{"compound": "ordered Sn₀.₇₅Si₀.₂₅O₂", "space_group": "P4̄m2", "method": "PBEsol+D3(BJ)", "remark": "doubtful: it includes the strain energy of another functional's geometry", "excess enthalpy over a mechanical mixture of Fd3̄m SiO₂ and Fd3̄m SnO₂ [meV atom⁻¹]": 22.48}
{"compound": "AlZr₆N", "space_group": "R3̄", "method": "PET-OMAD-S (machine-learned potential)", "remark": "without LO-TO splitting", "top zone-centre optical mode [cm⁻¹]": 524}
{"compound": "Cd2Zn8Se3S5Te2", "space_group": "C2", "method": "r2SCAN meta-GGA", "theoretical density [g/cc]": 4.997, "⟨dNN⟩ [angstrom]": 2.422, "length of lattice vector a [angstrom]": 5.704, "cell length b [angstrom]": 28.61, "unit-cell parameter c [angstrom]": 5.704, "lattice angle β of the conventional cell [deg]": 90.53}
{"compound": "HgScRbBr₆", "space_group": "P312", "method": "r2SCAN meta-GGA", "average electron effective mass [m0]": 0.78}
{"compound": "trigonal Se", "space_group": "P3121", "system": "Mo substituting for Se, 1.85% Mo", "method": "BEEF-vdW", "cell spin magnetic moment [Bohr magnetons]": 2, "maximum site-projected spin moment [Bohr magnetons]": 1.383}
{"compound": "ZrRh2Cu", "space_group": "P4/mmm", "system": "neutral Zr vacancy, 32-atom cell", "method": "DFT (PBEsol)", "density of states N(E) averaged over approximately EF ± 0.4 eV [states/eV per atom]": 0.954}
{"compound": "Ni6Zn2C", "space_group": "Fm-3m", "system": "(111) surface, 4.2 Å film", "method": "DFT (PBEsol)", "computed electronic band gap [eV]": 0.0}
{"compound": "Ti₂NiO₅", "space_group": "Cmcm", "system": "V_{O}⁰ (next to 2 Ni and 2 Ti), 48 atoms per supercell", "method": "r2SCAN meta-GGA", "computed widest band gap in the vicinity of the Fermi level [eV]": 0.776, "computed HOMO-LUMO energy gap ΔEHL [eV]": 0.000}
{"compound": "BiIn3S6", "space_group": "P21/m", "method": "DFT (PBEsol)", "direction-averaged hole mass mh (harmonic mean) [m0]": 2.228, "G_VRH [GPa]": 19.00, "Young's modulus E in the Hill approximation [GPa]": 47.37, "VRH Poisson's ratio": 0.247, "longitudinal wave speed cL in a polycrystal [km s⁻¹]": 3.238}
{"compound": "AgCoTi₄", "space_group": "P4/mmm", "system": "(110) facet, 8.3 Å slab", "method": "HSE06 hybrid DFT", "density of states N(E) averaged over approximately EF ± 0.2 eV [states/eV per atom]": 0.466, "DOS spin polarization near EF [%]": 4.96, "maximum site-projected spin moment [Bohr magnetons]": 1.733}
{"compound": "YbMnSb2", "space_group": "P4/nmm", "method": "HISS", "maximum site-projected spin moment [Bohr magnetons]": 4.397, "experiment": "YbMnSb2 (orthorhombic Pnma): ordered moment = 3.17 μB (single crystal, for Mn, single-crystal neutron diffraction)"}
{"compound": "Ag3NbS4", "space_group": "P-43m", "system": "Zn substituting for Ag, 1 in 12", "method": "Hartree-Fock", "cell spin magnetic moment [Bohr magnetons]": 1, "maximum site-projected spin moment [Bohr magnetons]": 0.432}
{"compound": "La₂SbSe", "space_group": "R3̄m", "system": "(112̄0) facet, 6.6 Å slab", "method": "DFT (PBEsol)", "density of states N(E) averaged over approximately EF ± 0.2 eV [states/eV per atom]": 0.471}
{"compound": "Al₄NiRh₂", "space_group": "R3̄m", "system": "V_{Ni}⁰, 28 atoms per supercell, pure elements as reference", "method": "MACE-MPA-0 (machine-learned potential)", "formation energy [eV]": 1.5}
{"compound": "β′-Mg₉Si₅", "system": "Ru_{Si} (site 1 of 3), 1 out of 10", "method": "DFT (PBEsol)", "density of states N(E) averaged over approximately EF ± 0.4 eV [states/eV per atom]": 0.320}
{"compound": "MgSn3O4", "system": "neutral Sn vacancy (site 1 of 2) in a sheet, 32-atom cell", "method": "DFT (PBEsol)", "remark": "doubtful", "VBM depth below vacuum [eV]": 4.8}